Simulation summary

Q: What does r2SCAN give for N substituting for O in CsO2 (I4/mmm) (under -2% of biaxial strain in the (001) plane, 1 in 16)?
A: The substitution energy is 1.1 eV.

Q: What does r2SCAN give for a B1 yttrium arsenide(001) slab (17.2 Å film)?
A: The work function is 4.0 eV.

Q: What does PBE give for the (010) surface plane of tantalum pentoxide (Ta₂O₅) (Pmmn, no. 59) (19.5 Å film) (remark: doubtful: it includes the strain energy of another functional's geometry)?
A: The surface energy is 0.6 J/m2.

Task: estimate the LDA result for an ordered Hf₀.₅Zr₀.₅O₂(110) slab (I4₁/a, no. 88) (5.4 Å film).
Answer: calculated band gap 2.8 eV

Q: What does HSE06 give for S(Pb)⁰ in CdPbSSe (R3m, no. 160) (28-atom cell)?
A: The calculated widest gap near the Fermi level is 1.293 eV and the calculated gap between filled and empty levels is 1.293 eV.

Q: What does r2SCAN give for the (0001) surface of Ag (R-3m) (21.8 Å film)?
A: The work function is 4.4 eV.
Experimentally, Ag (Fm-3m) has a work function of 4.74 eV.

Q: What does LDA give for a sheet of PbCdI4 (P2/m) (2 layers)?
A: The calculated smallest direct gap is 2.346 eV.

Task: estimate the r2SCAN result for an Ag₄WO₄(110) slab (I4/mmm, no. 139) (9.9 Å film).
Answer: electron affinity 3.8 eV

Task: estimate the MACE-MPA-0 (machine-learned potential) result for LuGaO₃ (R3c, no. 161).
Answer: volume 12 Å³/atom

Task: estimate the MACE-MPA-0 (machine-learned potential) result for a sheet of ScSbSTe₂ (R3m, no. 160) (1 layer) (remark: doubtful: it includes the strain energy of another functional's geometry).
Answer: formation energy -0.8 eV/atom

Task: estimate the PBEsol result for the (10-10) surface of SiGe (P63mc) (10.2 Å film, hydrogen-capped).
Answer: electron affinity 3.8 eV

Q: What does PBEsol give for MoNiSi (F-43m)?
A: The lattice constant a is 5.539 Å, the density is 7.141 g/cm³, the mean distance to the nearest neighbour is 2.399 Å and the shortest distance between two atoms is 2.399 Å.

Task: estimate the vdW-DF-cx result for the (101̄0) surface plane of zinc oxide (ZnO) (8.5 Å film).
Answer: ionization energy 6.0 eV
Measurements on the (10-10) surface of ZnO (P63mc) find an ionisation energy of 7.82 eV ((10-10) face).

Q: What does PBEsol give for Al(Ga)⁰ in Ga₂AlPAs₂ (Imm2, no. 44) (30-atom cell)?
A: The mean outward shift of the defect site's first shell of neighbours is 0.004 Å and the largest shift of a host atom is 0.006 Å.

Task: estimate the PBE+rVV10L result for a neutral Te interstitial in W2Se3Te (P-3m1) (36-atom cell, from the pure elements) (remark: doubtful: it includes the strain energy of another functional's geometry).
Answer: formation energy 1.8 eV

Q: What does LDA give for the (112̄0) surface plane of dicalcium nitride (Ca₂N) (R3̄m, no. 166) (8.9 Å film)?
A: The density of states within about 0.2 eV of the Fermi level is 0.335 states/eV per atom.

Task: estimate the optB88-vdW result for ordered Sn₀.₇₅Si₀.₂₅ (P4̄m2, no. 115).
Answer: density of states within about 0.4 eV of the Fermi level 0.092 states/eV per atom

Q: What does PBE give for LaNiBN (P4/nmm, no. 129)?
A: The lattice constant a is 3.750 Å and the lattice constant c is 7.453 Å.
Measurements on it find a = 3.73, c = 7.64 Å (diffraction).

Q: What does r2SCAN give for a HfWO₄(010) slab (Cmmm, no. 65) (3.5 Å film)?
A: The mean distance to the nearest neighbour is 1.989 Å, the distance between the film's outermost nuclei is 2.435 Å and the shortest distance between two atoms is 1.951 Å.

Task: estimate the HSEsol result for an Al₃NPAs(112̄0) slab (P3m1, no. 156) (7.3 Å film).
Answer: calculated band gap 2.1 eV

Task: estimate the PBEsol result for the (100) surface of AlGaN2 (P-4m2) (14.1 Å film).
Answer: electron affinity 3.6 eV

Task: estimate the WC result for Cd(In) (site 2 of 5) in In₅AlP₆ (Pm, no. 6) (1 in 10) (remark: doubtful: it includes the strain energy of another functional's geometry).
Answer: substitution energy 1.0 eV

Q: What does PBE+D3(BJ) give for orthorhombic MgSiN2 (Pna21) (remark: doubtful: it includes the strain energy of another functional's geometry)?
A: The formation energy is -1.2 eV/atom.

Q: What does PBEsol give for a sheet of ordered Hf₀.₅Zr₀.₅Se₀.₅S₁.₅?
A: The energy of mixing from HfZrS4 and HfZrSe4 as such sheets is -0.198 meV/atom.

Q: What does PBE give for the (11-20) surface of breithauptite (NiSb) (P63/mmc) (5.9 Å film)?
A: The surface energy is 1.1 J/m2.

Q: What does PBE give for Ge₂SiC (P3m1, no. 156)?
A: The lattice constant a is 3.596 Å and the lattice constant c is 6.087 Å.

Task: estimate the PET-OMAD-S (machine-learned potential) result for the (0001) surface of TaGe2 (P6222) (11.2 Å film).
Answer: surface energy 1.7 J/m2

Task: estimate the WC result for a sheet of ordered Mg₀.₅Cd₀.₅Cl₂ (C2/m, no. 12) (1 layer).
Answer: electron affinity 3.8 eV

Task: estimate the PBEsol result for Si4Ge3C (P-43m).
Answer: density of states within about 0.4 eV of the Fermi level 0.105 states/eV per atom, shear modulus (Hill average) 64.71 GPa, Young's modulus (Hill average) 159.6 GPa, energy of mixing from SiGe and SiC in the F-43m structure 257.5 meV/atom, Poisson's ratio (Hill average) 0.233 and Vickers hardness (empirical estimate) 9.772 GPa

Q: What does r2SCAN+rVV10 give for fluorite-type nickel disilicide?
A: The density of states within about 0.4 eV of the Fermi level is 0.267 states/eV per atom.

Q: What does AM05 give for B2 LiHg?
A: The calculated band gap is 0.0 eV.

Task: estimate the HSE06@PBE result for a sheet of mercuric sulfate (HgSO₄) (Pmn2₁, no. 31) (2 layers).
Answer: calculated smallest direct gap 3.949 eV